Calculated properties

Pd2NiSn in P4/mmm was studied in r2SCAN, where its lowest optical phonon at the zone centre (negative if imaginary) equals 107.6 cm⁻¹.
molybdenum trioxide in P6₃ was studied in HSE06, where its calculated smallest direct gap equals 3.833 eV. Experimentally, MoO3 (orthorhombic alpha-MoO3, Pnma) has a smallest direct gap of 3.2 eV (nanostructure, diffuse reflectance spectroscopy).